* Ba3ZrHf2O9 [P4/mmm]: MACE-MPA-0 (machine-learned potential) lowest ω_opt(Γ) (< 0 if imaginary) 65.67 cm⁻¹
* TiGeO4 [P-4m2]: SCAN calculated minimum vertical band gap 2.425 eV
* RhCo3 [Pm-3m]: PBE Debye temperature from elastic wave velocities 451.0 K
* Ta2Cr3NbC6 [Pmmm], under uniaxial strain of -0.75% in the [010] direction: PBEsol spin polarization around the Fermi energy 39.51 %, maximum local spin moment 1.860 μB, strain energy 1.183 meV/atom, tension-positive uniaxial stress -4.699 GPa
* InB5P6 [Amm2]: PBE+D3(BJ) ρ 2.924 g/cc, avg. NN distance r_NN 1.895 Å, length of lattice vector a 6.832 Å, cell parameter along the b axis 3.290 Å, c 17.92 Å, mean bond length between the In site and its 3 nearest neighbours 2.282 Å
* MgAl [R-3m], under uniaxial strain of -3% in the [1-100] direction: MEAM (force field) (remark: without LO-TO splitting) maximum zone-center phonon frequency (no LO-TO splitting) 293 cm⁻¹
* ordered SrSn0.5Ge0.5F4 [P4mm]: LDA (remark: doubtful) harmonic average of the effective mass of holes over crystal directions 6.088 mₑ
* AgAsSe2 [R-3m], at 0.5 GPa: PBEsol atomic volume 20.4 Å3/atom; vs expt.: AgAsSe2 (R-3m) at ambient pressure: volume 22.54 Å³/atom (diffraction)
* Pb2AlTaO6 [P4/mmm]: PBE harmonic average of the effective mass of holes over crystal directions 0.472 mₑ
* PbSi5Ge6 [C2]: HSE06@PBE calculated bandgap energy 0.88 eV
* SbTaN2O [Fmmm]: PBEsol ρ 8.953 g/cc, avg. NN distance r_NN 2.061 Å, length of lattice vector a 7.705 Å, cell parameter along the b axis 8.031 Å, c 8.314 Å, mean bond length between the Sb site and its 8 nearest neighbours 2.671 Å
* ZrHfO4 [Pmc21]: PBE formation enthalpy -3.49 eV per atom
* AsP, isolated sheet, strained +1.5% along both in-plane axes: PBEsol avg. NN distance r_NN 2.303 Å, out-of-plane distance between the outermost atoms 2.376 Å, shortest P–neighbor distance in the first coordination shell 2.206 Å, first-shell P bond distance (max.) 2.396 Å
* ordered Mg2Sn0.5Si0.5O4 [P2/m], at 6 GPa: rigid-ion Morse (force field) atomic volume 9.9 Å3/atom
* Cd6S5Se [P3m1], -0.8% equibiaxial strain in (10-10): optB88-vdW strain energy 0.723 meV/atom, average in-plane stress (tensile positive) -0.543 GPa
* NbWMo2S8 [P-6m2]: rVV10 elastic stiffness constant C44 11.45 GPa, polycrystalline Poisson's ratio ν (Hill average) 0.261
* PdTeSe [C2/m], under uniaxial strain of -0.75% in the [010] direction: PBE atomic volume 22.7 Å3/atom
* CoPtCu2 [Pmmm]: PBEsol magnetization M 0.51 Bohr magnetons per atom
* Na2WO4 [Fd-3m], +2.4% (001) biaxial strain, out-of-plane dimension fixed: LDA calculated minimum vertical band gap 4.509 eV
* RuNiSi2 [P21], -3.6% (001) biaxial strain, out-of-plane dimension fixed: PBEsol calculated bandgap energy 0.00 eV
* Mo3Ni [Pm-3m]: EAM (force field) (remark: without LO-TO splitting) maximum zone-center phonon frequency (no LO-TO splitting) 199 cm⁻¹
* AlB3P4 [P-43m], under uniaxial strain of +1.5% in the [111] direction: LDA (remark: doubtful) relative permittivity ε_r (electronic contribution, averaged over directions) 9.986
* TiN, -4.5% equibiaxial strain in (001): PBE atomic volume 8.9 Å3/atom; vs expt.: unstrained TiN (Fm-3m): volume 9.49 Å³/atom (diffraction)
* B1 AlN: r2SCAN atomic volume 8.2 Å3/atom; vs expt.: AlN (P63mc): volume 10.43 Å³/atom (diffraction)